Simulation summary

compound  space group  case  experiment  theory  remark  result
Tl₂GeF₆(112̄0) surface  P3̄m1  film thickness 11.6 Å  -  r2SCAN meta-GGA  -  average nearest-neighbor distance ⟨d_NN⟩ 2.020 Å; slab thickness between the outermost nuclei 10.96 Å; minimum interatomic distance 1.774 Å
GaAl₃As₃Sb(112̄0) surface  P3m1  film thickness 6.1 Å  -  HSE06 hybrid DFT  -  CBM depth below vacuum 4.3 eV
Nb₅W₄Al  P4/mmm  -  -  PET-MAD-S 1.6 (machine-learned potential)  -  mean atomic volume 17 Å³/atom
Ag₂CdGeSe₃Te(010) surface  Cm  film thickness 16.8 Å  -  HSE06 hybrid DFT  -  calculated lowest direct band-gap energy E_dir 1.451 eV
ordered Ga₀.₂₅Al₀.₇₅N  P2₁  In_Ga center, 1 out of 4  -  HSE06 hybrid DFT  doubtful: it includes the strain energy of another functional's geometry  ΔE_sub 1.7 eV
monoclinic 1T'-WTe₂  -  2D form, thickness 1 layer  WTe2 (Pmn21): work function = 4.9 eV ((001) face, laser ARPES)  rev-vdW-DF2  -  vacuum work function 4.7 eV
Ti₂MnTe₆  -  2D form  -  HLE17  -  density of states within about 0.4 eV of the Fermi energy 0.477 states/eV per atom; DOS spin polarization near E_F 53.78 %; largest local magnetic moment (spin contribution) 3.656 Bohr magnetons
NaAlP2Se6  -  As substituting for P in a sheet, 7.14% As  -  MS0  -  CBM depth below vacuum 3.9 eV
CdAs2  I4122  -  band gap = 1.0 eV (approximate value, crystalline)  HSE06 hybrid DFT  -  calculated largest energy gap near the Fermi level 1.029 eV; calculated occupied-unoccupied gap 1.029 eV
V4Mo  -  (0001) film, about 9 Å thick ({111} on the underlying cubic axes), with Ti for the outermost V  -  DFT (PBEsol)  -  vacuum work function 3.1 eV
CaSb  P63/mmc  -  -  r2SCAN meta-GGA  -  mean atomic volume 33 Å³/atom
Be₂BO₃F  R3̄c  Sn_B center, 1 out of 6  -  r2SCAN+D3(BJ)  -  total magnetization of the cell 1 Bohr magnetons; largest local magnetic moment (spin contribution) 0.133 Bohr magnetons
MnFe4PtNi4  P4mm  (110) surface, 5.4 Å film  -  DFT (PBEsol)  -  calculated E_gap 0.0 eV
MgZnO2  Pmc21  neutral O vacancy (site 1 of 2), 32-atom cell  MgZnO2 (alloy, P63mc): band gap = 4.5 eV (film)  r2SCAN0  -  calculated largest energy gap near the Fermi level 4.300 eV; calculated occupied-unoccupied gap 4.300 eV
CrRh₅(101̄0) surface  P6̄2m  film thickness 16.0 Å  -  HSE06 hybrid DFT  -  calculated E_gap 0.0 eV
AgSbO₃  C2/m  Ag_Sb[0] center, 30-atom supercell  undoped AgSbO3 (phase not stated): band gap = 2.58 eV  MN12-SX  -  calculated largest energy gap near the Fermi level 1.169 eV; calculated occupied-unoccupied gap 1.169 eV
PtBiSb(001) surface  P2₁3  film thickness 13.2 Å  -  DFT-LDA  -  density of states within about 0.2 eV of the Fermi energy 0.359 states/eV per atom
VCo₂NiSi₅  Imm2  -  -  v2-sregTM  -  density of states within about 0.2 eV of the Fermi energy 0.273 states/eV per atom
HfAu2Zn  Fm-3m  (110) surface, 6.9 Å film  -  r2SCAN meta-GGA  -  average nearest-neighbor distance ⟨d_NN⟩ 2.785 Å; slab thickness between the outermost nuclei 4.650 Å; minimum interatomic distance 2.739 Å
MgPd₃Au₃  P6₃/m  Cu_Pd center, 1 out of 12  -  DFT (PBEsol)  -  ΔE_sub 0.4 eV
ZnGeO₃(100) surface  Pnma  film thickness 5.1 Å  -  r2SCAN meta-GGA  -  ionization potential 6.6 eV
Au6AgIn3  P21/m  (001) surface, 10.1 Å film  -  r2SCAN+SOC  -  vacuum work function 4.3 eV
MAX-phase Hf₂AlC(112̄0) surface  -  film thickness 6.5 Å  -  r2SCAN meta-GGA  -  average nearest-neighbor distance ⟨d_NN⟩ 2.285 Å; slab thickness between the outermost nuclei 4.809 Å; minimum interatomic distance 2.118 Å
Ta₆Ru₅Rh  C2/m  -  -  r2SCAN meta-GGA  -  heat of formation -0.4 eV per atom
CrRh3  Pm-3m  -  -  r2SCAN meta-GGA  -  magnetic moment per atom 0.4 μB per atom
CdPtRh2O6  Cmmm  F substituting for O (2-fold site), 1 in 24  -  HSE06 hybrid DFT  -  ΔE_sub -2.0 eV
TaTe₂  R3m  2D form, 2-layer stack  -  r2SCAN+D3(BJ)  -  vacuum work function 5.1 eV
LaPd₄In₂(101) surface  I4/mmm  film thickness 4.4 Å  -  r2SCAN+SOC  -  density of states within about 0.2 eV of the Fermi energy 0.590 states/eV per atom
Mo3Co3Al2  R32  Zn substituting for Al, 1 in 8  -  r2SCAN+SOC  doubtful: it includes the strain energy of another functional's geometry  ΔE_sub 0.8 eV
Mg₂ScSn₃  Cmmm  -  -  DFT (PBEsol)  -  calculated E_gap 0.0 eV
La₄Y₄Sc(100) surface  I4/mmm  film thickness 10.6 Å  -  vdW-DF  -  vacuum work function 2.1 eV
Zr₂CoGe₂(010) surface  C2/m  film thickness 3.9 Å  -  r2SCAN meta-GGA  -  vacuum work function 4.3 eV